Calculated properties

## HfSnO$_4$ [Pnc2, orthorhombic]
GGA-PBEsol results
D$_{calc}$: 8.332 g cm⁻³
mean nearest-neighbor separation: 2.030 Å
a-axis length: 5.207 Å
b-axis lattice constant: 4.860 Å
lattice parameter c: 5.689 Å
average Sn-site bond length (7 nearest neighbors): 2.253 Å

## BaTeCl [C2/m]
r²SCAN results
D$_{calc}$: 4.775 g cm⁻³
mean nearest-neighbor separation: 2.992 Å
a-axis length: 7.027 Å
b-axis lattice constant: 7.067 Å
lattice parameter c: 8.619 Å
interaxial angle β in the conventional cell: 102.5 °

## Cu$_2$CdPbSeS$_3$ [P1, triclinic]
r²SCAN results
D$_{calc}$: 5.642 g cm⁻³
mean nearest-neighbor separation: 2.376 Å
a-axis length: 5.673 Å
b-axis lattice constant: 5.679 Å
lattice parameter c: 6.936 Å
average Pb-site bond length (4 nearest neighbors): 2.652 Å

## BaMg2 [C2/c]
GGA-PBEsol results
D$_{calc}$: 2.993 g cm⁻³
mean nearest-neighbor separation: 3.291 Å
a-axis length: 10.25 Å
b-axis lattice constant: 8.683 Å
lattice parameter c: 5.470 Å
interaxial angle β in the conventional cell: 122.0 °

## KLi$_2$LaCl$_6$ [R3, rhombohedral]
HSE results
D$_{calc}$: 2.588 g cm⁻³
mean nearest-neighbor separation: 2.581 Å
a-axis length: 6.973 Å
lattice parameter c: 18.49 Å
average Cl-site bond length (4 nearest neighbors): 2.812 Å

## Pd$_2$AuMg [P4$_2$/mmc, tetragonal]
r²SCAN results
D$_{calc}$: 11.31 g cm⁻³
mean nearest-neighbor separation: 2.719 Å
a-axis length: 6.478 Å
lattice parameter c: 6.075 Å
average Mg-site bond length (14 nearest neighbors): 2.913 Å

## α-oxygen, C2/c before relaxation
r²SCAN+D3(BJ) results
D$_{calc}$: 1.528 g cm⁻³
interaxial angle β in the conventional cell: 113.2 °
experiment: density = 1538 kg/m³ (α)

## C$_{12}$H$_{14}$N$_2$O$_2$Se$_4$ [P2$_1$/c, monoclinic]
HSE06+D3 results
D$_{calc}$: 2.175 g cm⁻³
mean nearest-neighbor separation: 1.239 Å
a-axis length: 14.00 Å
b-axis lattice constant: 8.397 Å
lattice parameter c: 7.138 Å
interaxial angle β in the conventional cell: 103.7 °

## TaCu2 [I4/mmm]
r²SCAN results
D$_{calc}$: 12.46 g cm⁻³
mean nearest-neighbor separation: 2.565 Å
a-axis length: 2.782 Å
average Ta-site bond length (12 nearest neighbors): 2.749 Å

## MgAl$_2$Ga [I-4m2, tetragonal]
r²SCAN results
D$_{calc}$: 3.563 g cm⁻³
mean nearest-neighbor separation: 2.897 Å
a-axis length: 4.096 Å
lattice parameter c: 8.221 Å
average Al-site bond length (12 nearest neighbors): 2.900 Å

## Pt$_4$S$_3$SeTe$_4$ [P3m1, trigonal]
r²SCAN+rVV10 results
D$_{calc}$: 9.107 g cm⁻³
mean nearest-neighbor separation: 2.598 Å
a-axis length: 3.670 Å
lattice parameter c: 22.91 Å
average Pt-site bond length (6 nearest neighbors): 2.601 Å

## YAl [Cmcm, orthorhombic]
GGA-PBEsol results
D$_{calc}$: 4.042 g cm⁻³
mean nearest-neighbor separation: 2.885 Å
a-axis length: 3.717 Å
b-axis lattice constant: 11.57 Å
lattice parameter c: 4.426 Å
average Al-site bond length (9 nearest neighbors): 3.024 Å
experiment: density = 3.921 g/cm³ (X-ray density), a = 3.884, b = 11.522, c = 4.385 Å (on the paper's own axes)